Computed values

hexagonal SeTi [P6_3/mmc], -1.2% biaxial strain in the (0001) plane by WC → calculated Eg 0.00 eV
monoclinic Al3CoIr2 [C2/m] by PBEsol (remark: doubtful) → density of electronic states g(E) within roughly 0.4 eV on either side of the Fermi level 0.335 states/eV per atom, electron spin polarization in an energy window around EF 8.12 %
MgCu2 [I4/mmm] by r²SCAN+D3(BJ) (remark: doubtful: it includes the strain energy of another functional's geometry) → ΔEf -0.03 eV atom⁻¹ [experimental value: MgCu2 (Fd-3m): formation enthalpy = -35 kJ/mol, or -0.12 eV per atom (by solution calorimetry in liquid aluminium)]
trigonal CrNTi [P3m1] by RPBE → volume 11.2 Å³/atom
monoclinic Ga2LiZn [P2/m] by LDA → density of electronic states g(E) within roughly 0.4 eV on either side of the Fermi level 0.287 states/eV per atom
orthorhombic CoGe3Hf3Pd2 [Amm2], on the lattice of Ti3CoPd2Ge3 by PBE → density of electronic states g(E) within roughly 0.2 eV on either side of the Fermi level 0.556 states/eV per atom
cubic CaMoO3 [Pm-3m], at 20 GPa by PBE+SOC → density of electronic states g(E) within roughly 0.2 eV on either side of the Fermi level 0.324 states/eV per atom
1T-SnSe2 [P-3m1], -2% biaxial strain in the (0001) plane by vdW-DF → lowest zone-centre optic mode frequency (negative when imaginary) 106.3 1/cm
Cu2Sc2S3Se [C2] by PBEsol → volume 20.9 Å³/atom
2H-I2Pb, -2.25% biaxial strain in the (0001) plane, other dimensions held by LDA → strain energy per atom 5.470 meV per atom, average in-plane normal stress (+ tensile, − compressive) -1.046 GPa
open-framework Si (Si24), +3% biaxial strain in the (100) plane by PBE → electron effective mass 0.29 m_e [experimental value: unstrained Si (phase not stated): electron mass = 0.19 m_e (lowest value of the anisotropic mass)]
monoclinic Ge2NbSi6Ti2Zr [C2] by PET-OMat-S (machine-learned potential) (remark: without LO-TO splitting) → maximum zone-center phonon frequency (no LO-TO splitting) 381 1/cm